First-principles data

When Cr5B3 (I4/mcm) (under biaxial strain of -1.5% in the (001) plane) is calculated with hybrid DFT (HSE06), the computed band gap is 0.00 eV. Experiment gives unstrained Cr5B3 (I4/mcm) a band gap of 0 eV (metallic, no gap).
We ran DFT (r2SCAN) on Ti6C3N2 (C2/m) (-3% biaxial strain parallel to (010), zero out-of-plane strain) and found that its computed band gap is 0.00 eV.
When Heusler MnCo2Si (Fm-3m) (under biaxial strain of +2.4% in the (001) plane) is calculated with DFT (PBEsol), the volume per atom is 11.0 Å3/atom. Measurements on unstrained MnCo2Si (Fm-3m) find a volume of 11.09 Å³/atom (diffraction).
When Na2LiFeH6 (P-3m1) is calculated with MN15-L, the magnetic moment is 0.10 μ_B/atom.